DFT results

r2SCAN+rVV10 gives MoO3 (molybdic anhydride) (space group Amm2) a cell volume per atom of 14.1 A^3/atom. Experiment gives MoO3 (Pnma) a volume of 12.69 Å³/atom (diffraction). r2SCAN meta-GGA gives Sr21La6O26 (strontium lanthanum oxide) (space group Fm-3m) a cell volume per atom of 17.5 A^3/atom. HSE06 hybrid DFT gives Al4O2(BO4)(BO3) (space group Cmc2_1) a cell volume per atom of 9.9 A^3/atom. Experiment gives Al4O2(BO4)(BO3) (C2/m) a volume of 10.30 Å³/atom (293 K, diffraction). r2SCAN meta-GGA gives HgCdI4 (cadmium tetraiodomercurate(II)) (space group P2/m) a cell volume per atom of 38.5 A^3/atom. r2SCAN0 predicts that Cs2KBa2W2O8(AsO4) (space group P-1) has a cell volume per atom of 21.1 A^3/atom. HSE06 hybrid DFT predicts that Si2Te3 (silicon sesquitelluride) (space group Cm) has a cell volume per atom of 40.7 A^3/atom. r2SCAN+rVV10 gives CsLiBe2I3BrCl2 (space group C2) a cell volume per atom of 32.4 A^3/atom. r2SCAN0 predicts that Ba2Cd(BO3)2 (space group Ccce) has a cell volume per atom of 16.3 A^3/atom. HSE06 hybrid DFT gives BaY2Si3O10 (space group P2_1/m) a cell volume per atom of 13.6 A^3/atom. When it is measured, the volume is 13.51 Å³/atom (293 K, diffraction). r2SCAN+U predicts that CoAl2BO6 (space group Pnma) (ISPIN = 1) has a cell volume per atom of 8.3 A^3/atom. r2SCAN+rVV10 predicts that KAcTe2 (potassium actinium telluride) (space group P6_3/mmc) has a cell volume per atom of 41.1 A^3/atom. r2SCAN meta-GGA gives InS (indium(II) sulfide) (space group Fm-3m) a cell volume per atom of 22.4 A^3/atom. Experimentally, InS (Pnnm) has a volume of 23.29 Å³/atom (diffraction). r2SCAN+rVV10 predicts that PH4F (space group F-43m) has a cell volume per atom of 9.3 A^3/atom. r2SCAN meta-GGA predicts that Pd3Si2 (palladium silicide) (space group P2_1/m) has a cell volume per atom of 14.5 A^3/atom. r2SCAN+U gives Ti2O3 (dititanium trioxide) (space group C2/c) a cell volume per atom of 10.8 A^3/atom. As measured, Ti2O3 (R-3c) has a volume of 10.53 Å³/atom (diffraction). r2SCAN+U gives CsTlTi4V6O24 (space group P2_1) a cell volume per atom of 15.3 A^3/atom. r2SCAN meta-GGA gives Cs7Pb7O9(BO3) (space group R3) a cell volume per atom of 26.7 A^3/atom. r2SCAN meta-GGA predicts that Cu12Al3Si4 (copper aluminum silicide) (space group I-43d) has a cell volume per atom of 12.3 A^3/atom. r2SCAN+D4 gives monoclinic VTe2 (space group C2/m) a cell volume per atom of 26.2 A^3/atom. rev-vdW-DF2 predicts that GeSiBr (space group P-3m1) has a cell volume per atom of 26.0 A^3/atom. r2SCAN meta-GGA gives Na5LiAl2F12 (sodium lithium aluminum fluoride) (space group R3) a cell volume per atom of 11.2 A^3/atom. r2SCAN meta-GGA gives CsTi2SbO6 (space group P2_1/m) a cell volume per atom of 19.1 A^3/atom. r2SCAN meta-GGA predicts that TlPb2InSe4 (thallium lead indium selenide) (space group C2/m) has a cell volume per atom of 28.9 A^3/atom. r2SCAN meta-GGA gives SrGe3Si4 (space group R-3m) a cell volume per atom of 22.3 A^3/atom.